Computed values

Cu2PtNi (Cmmm) by PET-OMat-S (machine-learned potential) (remark: without LO-TO splitting) → highest-frequency Γ mode without LO–TO splitting 260 cm⁻¹
In2GaSb3 (P3m1, #156) by GGA-PBE → min. optical phonon freq. at Γ (imag. as negative) 29.34 cm⁻¹
VCr3C4 (Pmmm) by PET-OMat-S (machine-learned potential) → cell volume per atom 8.6 A^3/atom
HfZr2Fe (P4/mmm, #123) by PET-OMat-S (machine-learned potential) → second-order elastic constant C44 21.72 GPa, ν_H 0.353, v_L (polycrystal) 4.086 km s⁻¹, transverse sound velocity v_t of the polycrystalline aggregate 1.949 km s⁻¹, Debye temperature derived from elastic moduli 243.4 K
CdMg6Se2Te5 (R3m, #160) by GGA-PBE → ρ 3.854 g/cm3, average distance from each atom to its closest neighbor 2.725 Å, unit cell dimension a 4.510 Å, c lattice constant 77.35 Å, Mg-site bond length averaged over the 4 nearest neighbours 2.754 Å
CoPdGeSi (Pmn21) by GGA-PBEsol → density of states within about 0.2 eV of the Fermi energy 0.341 states/eV per atom
ScIn3Al2N6 (P3m1, #156), +1.5% uniaxial strain along [0001] by GGA-PBEsol → unit cell dimension a 3.370 Å, c lattice constant 16.67 Å, ρ 5.342 g/cm3, average distance from each atom to its closest neighbor 2.013 Å, shortest In–neighbor distance in the first coordination shell 2.110 Å, longest In–neighbour distance in the first coordination sphere 2.205 Å
W2Se3Te (Pmm2) by PET-OMat-S+D3(BJ) (machine-learned potential) → heat of formation -0.42 eV atom⁻¹
NbNi9Ga2 (P4/mmm, #123), +1% biaxial strain in the (001) plane by GGA-PBEsol → perpendicular strain ε_⊥ along the (001) normal -1.240 %
elpasolite cesium sodium scandium chloride by PET-MAD-S 1.6 (machine-learned potential) → incompressibility 23 GPa
CuS (Fm-3m) by GGA-PBEsol → ρ 5.741 g/cm3, average distance from each atom to its closest neighbor 2.400 Å, unit cell dimension a 4.800 Å, d_min(Cu–any atom) 2.400 Å [experiment: CuS (hexagonal, P63/mmc): density = 4.6 g/cm³ (298 K)]
platinum disulfide (PtS2), ultrathin sheet by GGA-PBE (remark: without LO-TO splitting) → highest-frequency Γ mode without LO–TO splitting 324 cm⁻¹
Ti2IrPdSi4 (Pm, #6) by PET-OMat-S (machine-learned potential) → min. optical phonon freq. at Γ (imag. as negative) 72.44 cm⁻¹
Li2TaNbO6 (P4/m, #83), at 4 GPa by GGA-PBE → cell volume per atom 11.3 A^3/atom
Fe2Co (Fmmm, #69) by LDA (VWN) → computed bandgap energy 0.00 eV
CsCl-type LiHg, +0.75% uniaxial strain along [110] by GGA-PBE → cell volume per atom 17.3 A^3/atom [experiment: unstrained LiHg (Pm-3m): volume = 17.76 Å³/atom (diffraction)]